Calculated properties

Within PBEsol, trigonal Nb3Ge2Sn (P3m1) is found to have an atomic volume of 21.1 Å3/atom.

Mo2SbP (Pmn21) was studied in r2SCAN, where its atomic volume equals 17.0 Å3/atom.

rhombohedral Ga2Al2PBi3 (R3m) was studied in r2SCAN, where its atomic volume equals 29.1 Å3/atom.

As measured, TiCr2 (P63/mmc) has a volume of 14.05 Å³/atom (diffraction). Within optB86b-vdW, TiCr2 (Fd-3m) is found to have an atomic volume of 13.1 Å3/atom.

Ba4B2O6BrCl (P3m1) was studied in r2SCAN, where its atomic volume equals 20.5 Å3/atom.

Within HSE06, Sc2PbSnO6 (R3) (+1% biaxial strain in the (0001) plane) is found to have an atomic volume of 13.2 Å3/atom.

Within SevenNet-0 (machine-learned potential), tetragonal CuPdHf4 (P4/mmm) is found to have an atomic volume of 19.3 Å3/atom.

Within PBEsol, tetragonal Ag2InAu (P4/mmm) is found to have an atomic volume of 18.1 Å3/atom.

As measured, Rh3Ta (Pm-3m) has a volume of 14.38 Å³/atom (diffraction). Within PBEsol, hexagonal Rh3Ta (P6_3/mmc) is found to have an atomic volume of 14.2 Å3/atom.

Within rVV10, Ga7AlS8 (P3m1) (-1% uniaxial strain along [11-20]) is found to have an atomic volume of 22.2 Å3/atom.

cubic BiInY6CO (F-43m) was studied in MACE-MPA-0 (machine-learned potential), where its atomic volume equals 22.9 Å3/atom.

Within PET-OMAD-S (machine-learned potential), trigonal Pb4CGe3 (P3m1) is found to have an atomic volume of 26.3 Å3/atom.